DFT results

Formula & Space group & experimental value & Method & ΔEf [eV/atom] \\
\hline
Ca₂Pd₂Zn & No. 71 & - & r2SCAN & -0.70 \\
Nb2CSeS & P3m1 & - & r²SCAN+rVV10 & -0.99 \\
ScCo₂ & No. 194 & ScCo2 (Fd-3m): formation enthalpy -97.5 kJ/mol, or -0.337 eV per atom (give or take 0.022, by direct synthesis calorimetry) & r2SCAN & -0.27 \\
AgIn2Te3 & Imm2 & - & r²SCAN+rVV10 & -0.26 \\